DFT (PBE) predicts that TaRuCo2 (space group P4/mmm) has a N(E) within ~0.2 eV of EF of 1.000 states/eV per atom and an avg. Fermi velocity vF of 3.309 10⁵ m/s.

DFT (PBEsol) gives rhombohedral KNbO3 a lattice constant a of 5.657 Å, a c lattice constant of 6.946 Å, a mass density of 4.659 g/cm^3, a ⟨dNN⟩ of 2.072 Å, a shortest bond length from O to its first coordination sphere of 1.902 Å and a longest O–neighbour distance in the first coordination sphere of 2.111 Å. Experiment gives KNbO3 (distorted perovskite, Amm2) a density of 4.62 g/cm³.

PET-OMAD-S (machine-learned potential) gives BeZnS2 (space group No. 156) (uniaxial [0001] strain of +1%) a ΔE vs. the undeformed cell of 0.915 meV atom⁻¹ and a stress along the uniaxial loading direction (positive for tension) of 1.716 GPa.

HSE06@PBE gives GeSi7 (space group P-4m2) a calculated VBM–CBM gap of 1.07 eV.

r2SCAN meta-GGA gives CuAu-ordered InGaSb2 (space group P-4m2) a mean atomic volume of 32.0 Å3/atom.

r2SCAN meta-GGA predicts that KO3Br (space group No. 160) ((0001)-plane biaxial strain: +2.4%) has a ΔE vs. the undeformed cell of 2.388 meV atom⁻¹ and an average in-plane stress (tensile positive) of 1.003 GPa.

DFT (PBEsol) predicts that wurtzite CdTe (space group P63mc) has a compression modulus of 42 GPa. Experimentally, CdTe (zincblende, F-43m) has a bulk modulus of 42 GPa (powder, high-pressure XRD).

DFT (PBEsol) gives MoTaW2 (space group P4/mmm) a c13 of 183.1 GPa, a c33 of 489.8 GPa, a c44 of 114.0 GPa, a Voigt-Reuss-Hill Poisson ratio ν_VRH of 0.306, a vL (polycrystal) of 5.215 km s⁻¹ and a transverse sound velocity vt of the polycrystalline aggregate of 2.757 km s⁻¹.